First-principles data

Crystal & Space group & Case & Functional & Theoretical VBM–CBM gap [eV] & expt. \\
\hline
ordered CdSe₀.₅Te₀.₅ & P3m1 & - & GW (G0W0@PBE) & 0.85 & - \\
LiAgGa2 & Fm-3m & - & DFT-PBE & 0.00 & - \\
HfZr3O8 & P-4m2 & +2.4% uniaxial strain along [110] & HSE06@PBE & 5.94 & - \\
HfSSe & P3m1 & - & DFT-HSE06 & 1.24 & - \\
ordered Hf₀.₂₅Ti₀.₇₅O₂ & Cmmm & -0.5% isotropic strain within the (001) plane & DFT-HSE06 & 3.52 & - \\
Zr₃Ta₃Al₂C₄ & P3m1 & - & DFT-PBEsol & 0.00 & - \\
rock-salt NaI & - & - & PBE0 & 5.45 & band gap = 5.9 eV (at an uncertain temperature) \\
Ba₂HfTiO₆ & Fm3̄m & - & PBE0 & 4.56 & BaHf0.5Ti0.5O3 (alloy, amorphous): optical gap = 4.6 eV (film, direct allowed transition fit, spectroscopic ellipsometry) \\
Ni₄AuCuSn₂ & R3̄m & - & DFT-r2SCAN & 0.00 & - \\
Pb₃Sn₂S₅ & C2/m & +3.38% shear deformation between [100] and [010] & DFT-HSE06 & 0.35 & - \\
beta-Si3N4 & P63/m & started as P63 & GLLB-SC & 7.25 & Si3N4 (amorphous): band gap = 5.0 eV (stoichiometric) \\
PtHg₂ & P4/mmm & +3% [110] uniaxial strain & WC & 0.00 & - \\
Ge₂Zn₃As₂O₂ & I4/mmm & - & DFT-HSE06 & 0.00 & - \\
Ta5W2C7 & R-3m & at 2.5 GPa & DFT-r2SCAN & 0.00 & - \\
SnS₂ & I4/m & - & PBE+D3 & 0.20 & SnS2 (P-3m1): band gap = 2.1 eV (n-type) \\
ordered Na₀.₇₅Li₀.₂₅S & P3m1 & -2% isotropic strain within the (0001) plane & r²SCAN0 & 3.18 & - \\
In₄SbBi₃ & Pmma & Pmma-ordered, unlike-pair fraction 50% & DFT-HSE06 & 0.00 & - \\
WMo3S7Se & P3m1 & +2% biaxial strain in the (0001) plane, other dimensions held & vdW-DF-C09 & 0.26 & - \\
MgGeP2 & Pna21 & - & PBE0@PBE & 2.76 & MgGeP2 (sphalerite, F-43m): band gap = 2.0 eV \\
ZnSe & P6₃mc & using the ZnS cell parameters & HSE06@PBE & 3.12 & unstrained ZnSe (wurtzite, P63mc): band gap = 2.83 eV (300 K) \\
ordered Ge₀.₂Si₀.₈ & R3m & - & DFT-HSE06 & 1.07 & Ge0.2Si0.8 (alloy, amorphous): optical gap = 1.62 eV (film, hydrogenated (a-Si1-xGex:H), glow discharge) \\
ordered Hf₀.₅Ti₀.₅Cl₄ & P2 & - & DFT-HSE06 & 3.67 & - \\
ordered Sn₁.₅Si₀.₅C & P3m1 & -2.4% isotropic strain within the (0001) plane & DFT (LDA) & 0.00 & - \\
Hg4S3Se & Pm & - & DFT-r2SCAN & 0.00 & - \\